First-principles data

Crystal & Space group & Case & observed & Method & Calculated electronic band gap [eV] \\
\hline
triclinic C$_{13}$H$_{12}$Cl$_{2}$N$_{2}$OZn & P$\bar{1}$ & - & - & revPBE0 & 3.78 \\
Ca4MgCdP2As2 & Cm & +1% biaxial strain in the (001) plane & - & TASK & 2.28 \\
orthorhombic MoTaN$_{2}$ & Pmma & - & - & DFT (r2SCAN) & 0.00 \\
rhombohedral Al$_{2}$In$_{3}$N$_{5}$ & R$\bar{3}$m & - & Al0.40In0.60N (alloy, P63mc): optical gap = 2.3 eV (film, 298 K, apparent gap, high residual carrier concentration, optical transmittance) & hybrid DFT (HSE06) & 2.54 \\
AgCd2AlTe4 & I-42m & - & - & DFT (LDA) & 0.85 \\
triclinic ZrTeSe & P1 & P1 order with 58% unlike pairs & - & hybrid DFT (HSE06) & 0.00 \\
orthorhombic LiHS & Pmc2$_{1}$ & - & - & evGW0@r²SCAN & 6.33 \\
trigonal Pt$_{3}$SnZrSe$_{10}$ & P3m1 & +1.6% biaxial strain in the (0001) plane & - & vdW-DF3-opt1 & 0.00 \\
hexagonal SnIn$_{4}$C$_{2}$Te & P$\bar{6}$m2 & - & - & DFT-PBEsol & 0.00 \\
rhombohedral Al$_{3}$In$_{2}$AsP$_{4}$ & R3m & +0.8% biaxial strain in the (0001) plane & - & hybrid DFT (HSE06) & 1.55 \\
tetragonal ZnSnPb$_{2}$Te$_{4}$ & P4/mmm & at 8 GPa & - & hybrid DFT (HSE06) & 0.00 \\
monoclinic SnCu$_{2}$Te$_{3}$ & P2$_{1}$/m & on the lattice of Cu2TiTe3 & - & HSE06+D3(BJ) & 0.00 \\
hexagonal CdAuHf$_{4}$C$_{2}$ & P$\bar{6}$m2 & - & - & DFT-PBEsol & 0.00 \\
vacancy-ordered double perovskite Rb$_{2}$SeBr$_{6}$ & - & -2.4% uniaxial strain along [111] & - & hybrid DFT (HSE06) & 2.63 \\
beta-GaS & P6$_{3}$/mmc & - & band gap = 2.53 eV (beta polytype, hexagonal, 300 K, photomodulated reflectance) & DFT (r2SCAN) & 2.07 \\
rhombohedral Mg$_{2}$PbAs$_{2}$O$_{8}$ & R$\bar{3}$ & - & - & DFT (r2SCAN) & 4.26 \\